Computed values

simple cubic Bi in Pm-3m | GGA-PBEsol (remark: doubtful) | Fermi velocity averaged over the Fermi surface: 16.98 10⁵ m/s
Te1 Zn1 in P6422, +0.75% (0001) biaxial strain | bond-order (force field) (remark: doubtful: it relaxed to a cell whose proportions differ from the given one's by over 8%) | mean atomic volume: 24.8 Å³/atom [measured: unstrained Te1 Zn1 (F-43m): volume 28.22 Å³/atom (diffraction)]
Ta2Nb2CN3 in P3m1 | GGA-PBE | formation enthalpy: -0.99 eV atom⁻¹
α-Ti in P63/mmc | r²SCAN | lowest zone-center optical phonon frequency (negative if imaginary): 147.8 cm^-1
Cs1 F6 Hf1 K1 in P3m1 | PET-MAD-S 1.6 (machine-learned potential) | Hill shear modulus: 9.32 GPa | Hill-averaged Young's modulus: 24.96 GPa | elastic stiffness coefficient c11: 43.08 GPa | elastic stiffness coefficient c12: 24.02 GPa | elastic stiffness coefficient c13: 17.00 GPa | elastic stiffness coefficient c33: 34.35 GPa
Mg1 O2 Zn1 in P3m1, +3.6% (0001) biaxial strain | rigid-ion Morse (force field) (remark: doubtful: it relaxed to a cell whose proportions differ from the given one's by over 8%) | mean atomic volume: 10.7 Å³/atom
Ga2 S1 Se1 in R3m | PBE+D3(BJ) | formation enthalpy: -0.64 eV atom⁻¹
Co4HfZrSi4 in C2/m | GGA-PBEsol | N(E) within ~0.2 eV of E_F: 0.512 states/eV per atom
Cs1 H4 Rb3 in Pm-3m, uniaxial strain ∥ [110]: +1.5%, transverse dimensions constant | PET-OMat-S+D3(BJ) (machine-learned potential) | strain energy per atom: 0.429 meV per atom | longitudinal stress in uniaxial tension (+) or compression (−): 0.320 GPa
Al2 La1 O6 Y1 in P4/mmm, external pressure of 1.5 GPa | r²SCAN | (V − V_0)/V_0: -0.675 %
Al2 Ni1 Pt1 in P4/mmm, [010]–[001] shear strain: +3.38% | GGA-PBEsol (remark: without LO-TO splitting) | highest Γ-point phonon frequency: 387 cm^-1
delafossite CuAlO2 in R-3m | r²SCAN | m_e*: 0.68 m_e